{"formula": "Al3Hg2ZnSc6", "sg": "Cmmm", "xc": "PET-OMAD-S (machine-learned potential)", "mean atomic volume [Å3/atom]": 19.4}
{"formula": "CuPdSrGe2", "sg": "I-4m2", "case": "at 4 GPa", "xc": "DFT-LDA", "mean atomic volume [Å3/atom]": 17.5}
{"formula": "BiK2OF5", "sg": "I4mm", "xc": "DFT (PBEsol)", "mean atomic volume [Å3/atom]": 18.9}
{"formula": "Sn2NiInPd", "sg": "P3m1", "case": "on the lattice of PdAuNiSn2", "xc": "hybrid DFT (HSE06)", "lowest ω_opt(Γ) (< 0 if imaginary) [1/cm]": 76.44}
{"formula": "silicon monophosphide", "sg": "C2/m", "case": "+3% uniaxial strain along [010], other dimensions held", "xc": "rVV10", "remark": "without LO-TO splitting", "highest phonon wavenumber at q = 0 (without LO–TO splitting) [1/cm]": 517, "expt.": "unstrained SiP (Cmc21): highest zone-centre phonon 554 cm⁻¹ (polarised Raman)"}
{"formula": "Sr4La2AlInO2", "sg": "I4/mmm", "xc": "vdW-DF-C09", "mean atomic volume [Å3/atom]": 26.2}
{"formula": "Cu3Ni", "sg": "Pm-3m", "case": "on the lattice of PtCu3", "xc": "SCAN+rVV10", "magnetic moment [μB per atom]": 0.00}
{"formula": "AgCs5Cl4", "sg": "I4/mmm", "xc": "r²SCAN-L", "directionally averaged hole effective mass (harmonic mean) [mₑ]": 0.595}
{"formula": "MnSi4", "sg": "Im-3m", "xc": "DFT (PBEsol)", "remark": "without LO-TO splitting", "highest phonon wavenumber at q = 0 (without LO–TO splitting) [1/cm]": 524}
{"formula": "NaBiHf2O6", "sg": "R3", "xc": "hybrid DFT (HSE06)", "mean atomic volume [Å3/atom]": 13.5}
{"formula": "GaAlP2", "sg": "R3m", "case": "+1.5% biaxial strain in the (0001) plane", "xc": "PBEsol on HSE06 bands + spin-orbit coupling", "remark": "doubtful", "direction-averaged hole drift mobility at 300 K [cm2/V·s]": 236.5, "hole mobility perpendicular to the strained plane at 300 K [cm2/V·s]": 525.9}
{"formula": "MgAs2O6", "sg": "C2/m", "xc": "DFT (r2SCAN)", "conduction-band effective mass [mₑ]": 0.45}